{"formula": "chalcopyrite CuTlS2", "sg": "I-42d, #122", "xc": "r2SCAN+rVV10", "shear modulus G [GPa]": 23, "E [GPa]": 61}
{"formula": "BiAl2As", "sg": "I-42d, #122", "xc": "r2SCAN+rVV10", "density [g/cm^3]": 5.23, "E_coh per atom [eV/atom]": 3.53}
{"formula": "Ni7Si3", "sg": "C2/m, #12", "xc": "r2SCAN meta-GGA", "majority-minus-minority spin polarisation of the current [%]": 0.00, "lowest Drude plasma frequency in any crystal direction [eV]": 3.15, "free-carrier plasma frequency along the direction where it is highest [eV]": 4.36, "resistivity × mean free path (ρλ) [10⁻¹⁶ Ω m²]": 12.6, "ρλ along the best axis [10⁻¹⁶ Ω m²]": 10.3, "ρ × λ (worst-case axis) [10⁻¹⁶ Ω m²]": 16.3}
{"formula": "Al2Mg2Se5", "sg": "P-3m1, #164", "xc": "HSE06 hybrid DFT", "computed direct band gap [eV]": 2.04, "computed band gap with SOC [eV]": 1.90}
{"formula": "ordered W0.75Mo0.25", "sg": "Fm-3m, #225", "xc": "DFT (PBEsol)", "shear modulus G [GPa]": 147, "E [GPa]": 382}
{"formula": "NiAs-type vanadium monophosphide", "xc": "r2SCAN meta-GGA", "largest atomic magnetic moment [μB]": 1.15, "μ_0M [T]": 0.00, "spin polarization ratio at the Fermi energy (absolute value) [%]": 0.00, "energy of the lowest non-ferromagnetic order relative to the ferromagnetic state [meV per magnetic atom]": -66.7}
{"formula": "Nb10C7", "sg": "C2/m, #12", "case": "dilute B impurity", "xc": "DFT-LDA", "heat of solution of boron on the carbon sublattice [eV]": -0.88, "E_sol(B_C) at the solubility limit [eV]": 0.62, "misfit volume of substitutional boron on the carbon sublattice [Å^3]": 1.8}
{"formula": "alpha-tungsten monocarbide", "case": "dilute Nb impurity", "xc": "r2SCAN meta-GGA", "heat of solution of niobium on the tungsten sublattice [eV]": -0.36, "E_sol(Nb_W) at the solubility limit [eV]": 0.93, "misfit volume of substitutional niobium on the tungsten sublattice [Å^3]": 2.0, "Nb_W–vacancy binding energy [eV]": 0.39}
{"formula": "NiTa2S4", "sg": "P-3m1, #164", "xc": "r2SCAN+rVV10", "enthalpy of formation [eV/atom]": -1.1}
{"formula": "Bi3SbTe6", "sg": "R-3m, #166", "xc": "HSE06+D3", "enthalpy of formation [eV/atom]": -0.2}
{"formula": "Ag2GeTeS2", "sg": "Imm2, #44", "xc": "r2SCAN meta-GGA", "V/N [Å3/atom]": 25}
{"formula": "Rb2SiAs2", "sg": "Ibam, #72", "xc": "HSE06 hybrid DFT", "computed direct band gap [eV]": 2.02, "computed band gap with SOC [eV]": 1.70, "density [g/cm^3]": 3.54, "decomposition energy (negative if stable) [meV atom⁻¹]": -104}
{"formula": "Bi4La5Te", "sg": "Immm, #71", "xc": "r2SCAN meta-GGA", "shear modulus G [GPa]": 30, "E [GPa]": 76}
{"formula": "fcc Fe", "sg": "Fm-3m", "case": "(111) surface", "xc": "the study of adsorption in BEEF-vdW (on RPBE's structures)", "BEEF-vdW ensemble spread of the H* binding energy [eV]": 0.07, "BEEF-vdW ensemble spread of the Cl* binding energy [eV]": 0.14, "BEEF-vdW ensemble uncertainty in the adsorption energy difference between H and Cl [eV]": 0.15}
{"formula": "Au7Ag6", "sg": "R-3m, #166", "xc": "r2SCAN meta-GGA", "V/N [Å3/atom]": 19}
{"formula": "Zr3Sb2Se", "sg": "Immm, #71", "xc": "r2SCAN meta-GGA", "total magnetic moment per atom [μB per atom]": 0.0}
{"formula": "Y3BiCu4W8O32", "sg": "C2", "xc": "HSE06 hybrid DFT", "total magnetic moment per atom [μB per atom]": 0.0}
{"formula": "SnBi12O20", "sg": "I23, #197", "xc": "PBEsol-1/2", "E_g^dir − E_g (PBEsol-1/2) [eV]": 0.31}
{"formula": "Cu6CaGe2", "sg": "P4/mmm, #123", "case": "compare: mixture", "xc": "RPBE", "V_RPBE [Å3/atom]": 15.81, "energy of formation E_f at the RPBE level [eV/atom]": -0.157}
{"formula": "Lu2Pb2O7", "sg": "Fd-3m, #227", "xc": "py-sc-fermi, on r2SCAN's energies with HSE06's band edges", "remark": "perhaps far too low", "base-10 logarithm of the hole carrier concentration per cubic centimeter at 700 K": 10.6}
{"formula": "TlSeS2", "sg": "P1", "case": "(010) surface", "xc": "r2SCAN+rVV10", "surface energy γ [J m-2]": 0.2}
{"formula": "CaIrO3-type magnesium metagermanate", "xc": "HSE06 hybrid DFT", "computed direct band gap [eV]": 4.72, "computed band gap with SOC [eV]": 4.70, "expt.": "MgGeO3 (Pbca): optical gap = 5.68 eV (polycrystal, 295 K, diffuse reflectance)"}
{"formula": "ordered W0.5Mo0.5", "sg": "Fd-3m, #227", "case": "dilute Ge impurity", "xc": "r2SCAN meta-GGA", "solution enthalpy ΔH_sol of germanium [eV]": 0.57, "Ge solution enthalpy at saturation [eV]": 1.18, "misfit volume of Ge [Å^3]": -1.7}
{"formula": "Tb16LiP15", "sg": "Im-3m, #229", "xc": "r2SCAN meta-GGA", "density [g/cm^3]": 6.73, "decomposition energy (negative if stable) [meV atom⁻¹]": 31, "DOS at E_F [per eV per atom]": 0.20}
{"formula": "K3ScP2O8", "sg": "P-3m1, #164", "xc": "HSE06 hybrid DFT", "computed direct band gap [eV]": 6.21}
{"formula": "IrSr3", "sg": "Pnma, #62", "case": "(031) face", "xc": "r2SCAN+rVV10", "surface energy γ [J m-2]": 0.5}
{"formula": "MoSr4O6", "sg": "R-3c, #167", "xc": "r2SCAN meta-GGA", "V/N [Å3/atom]": 15}
{"formula": "Al4Gd3SmO12", "sg": "Pm, #6", "xc": "r2SCAN meta-GGA", "V/N [Å3/atom]": 10}
{"formula": "SnMgP2", "sg": "I-42d, #122", "xc": "HSE06 with spin-orbit coupling where it matters, at 300 K", "HSE06 density-of-states hole mass m_dh [mₑ]": 0.68}
{"formula": "ScCr6Ge6", "sg": "Amm2", "xc": "r2SCAN meta-GGA", "bulk elastic modulus [GPa]": 90}
{"formula": "TiPd2Be", "sg": "P4/mmm", "xc": "r2SCAN meta-GGA", "density [g/cm^3]": 8.46, "decomposition energy (negative if stable) [meV atom⁻¹]": 0, "E_coh per atom [eV/atom]": 4.75, "DOS at E_F [per eV per atom]": 0.44}
{"formula": "Ga31RuSb24As8", "sg": "Cm, #8", "xc": "r2SCAN+rVV10", "bulk elastic modulus [GPa]": 60}